DFT results

r2SCAN predicts that K2H2SSe in P-1, No. 2 has a ΔH_f of -0.9 eV per atom.

PBEsol predicts that Li3Sb in Immm, No. 71 has a volume per atom of 17 Å³ per atom. In experiments on Li3Sb (Fm-3m), the volume is 17.75 Å³/atom (diffraction).